Computed values

MACE-MPA-0 (machine-learned potential) predicts that NaO [P-62m] (-0.8% biaxial strain in the (11-20) plane) has a volume of 13.2 Å³ per atom. In experiments on unstrained NaO (P-62m), the volume is 12.48 Å³/atom (diffraction). DFT-PBEsol gives wurtzite AlN [P63mc] (-1.5% uniaxial strain along [11-20]) a volume of 10.4 Å³ per atom. In experiments on unstrained AlN (P63mc), the volume is 10.43 Å³/atom (diffraction). TPSS predicts that MoN [P63mc] has a volume of 11.8 Å³ per atom. rigid-ion Morse (force field) predicts that cubic Sr2ZrTiO6 [Fm-3m, No. 225] has a volume of 13.1 Å³ per atom. DFT-PBEsol gives rhombohedral NdOF [R-3m] (-1.5% biaxial strain in the (0001) plane) a volume of 14.1 Å³ per atom. As measured, unstrained NdOF (R-3m) has a volume of 14.74 Å³/atom (diffraction). WC predicts that rhombohedral NiO [R-3m, No. 166] has a volume of 8.8 Å³ per atom. In the lab, NiO (Fm-3m) shows a volume of 9.12 Å³/atom (diffraction). EAM (force field) gives orthorhombic Fe3Co2Ni7 [Pmm2, No. 25] ((001) plane strained biaxially by +2.4%) a volume of 11.2 Å³ per atom. DFT-PBEsol gives Co2HfSi2 [I4/mmm] (at 16 GPa) a volume of 12.1 Å³ per atom. PET-OMat-S (machine-learned potential) gives monoclinic Mg2SnGeO6 [Cm, No. 8] a volume of 12.2 Å³ per atom. PET-OMat-S (machine-learned potential) predicts that monoclinic In2Si2O7 [C2/m, No. 12] ((100) plane strained biaxially by +1.5%) has a volume of 12.6 Å³ per atom. Experimentally, unstrained In2Si2O7 (C2/m) has a volume of 11.89 Å³/atom (300 K, diffraction). DFT-PBE predicts that monoclinic Pt2GeSi [P2_1, No. 4] has a volume of 16.9 Å³ per atom. WC predicts that tetragonal InAlPSb [P-4m2, No. 115] has a volume of 27.4 Å³ per atom. PBE+D3(BJ) predicts that monoclinic WMo3S6Se2 [Cm, No. 8] (at p = 2 GPa) has a volume of 17.3 Å³ per atom. DFT-PBE gives B2 CoTi [Pm-3m, No. 221] (remark: doubtful) a volume of 13.1 Å³ per atom. DFT-PBEsol predicts that Pt2PdNiSi4 [Pm] has a volume of 14.1 Å³ per atom. MACE-MPA-0 (machine-learned potential) gives tetragonal SmRuSi [P4/nmm, No. 129] a volume of 20.2 Å³ per atom. As measured, it has a volume of 19.50 Å³/atom (diffraction). DFT-PBEsol gives orthorhombic Ni2GeSi [Pmn2_1, No. 31] ((001) plane strained biaxially by -1%) a volume of 12.4 Å³ per atom. PBE+D3(BJ) gives hexagonal WZrS4 [P-6m2, No. 187] a volume of 19.3 Å³ per atom. MACE-MPA-0 (machine-learned potential) predicts that cubic CsPbF3 [Pm-3m, No. 221] has a volume of 23.7 Å³ per atom. In experiments on it, the volume is 22.12 Å³/atom (diffraction). DFT-PBEsol gives hexagonal HfWN2 [P-6m2, No. 187] a volume of 10.6 Å³ per atom. DFT-PBE predicts that orthorhombic SnGeO4 [Cmmm, No. 65] (ε_[010] = +1.5%, uniaxial) has a volume of 11.3 Å³ per atom. SevenNet-l3i5+D3(BJ) (machine-learned potential) predicts that rhombohedral La2ScAlO6 [R-3, No. 148] ((0001) plane strained biaxially by +1.6%) has a volume of 12.3 Å³ per atom. DFT (LDA) predicts that wurtzite GaP [P63mc] has a volume of 20.1 Å³ per atom. Measurements on GaP (F-43m) find a volume of 20.24 Å³/atom (diffraction). SevenNet-l3i5 (machine-learned potential) gives trigonal Au2CuIn3 [P-3m1, No. 164] a volume of 22.0 Å³ per atom. DFT-PBE gives Si4GeC3 [Cm] (-1.5% uniaxial strain along [010]) a volume of 12.7 Å³ per atom. BLYP predicts that MgHg2ZnO4 [Pmmm] has a volume of 13.4 Å³ per atom. DFT-r2SCAN predicts that hexagonal TaCu [P-6m2, No. 187] has a volume of 15.2 Å³ per atom. PET-MAD-S 1.6 (machine-learned potential) predicts that rhombohedral Sb2CS [R3m, No. 160] has a volume of 20.5 Å³ per atom. DFT-PBEsol predicts that trigonal Al3BiAsSb [P3m1, No. 156] has a volume of 27.9 Å³ per atom. DFT-PBEsol gives ZrTi3Si4 [Pm] (+0.75% biaxial strain in the (001) plane) a volume of 15.4 Å³ per atom. PET-OMAD-S (machine-learned potential) predicts that triclinic InGa3AlN5 [P1, No. 1] (P1 ordering, 80% unlike pairs) has a volume of 11.9 Å³ per atom. DFT-PBEsol predicts that orthorhombic BaPbZrNbO6 [Pmmm, No. 47] has a volume of 13.9 Å³ per atom.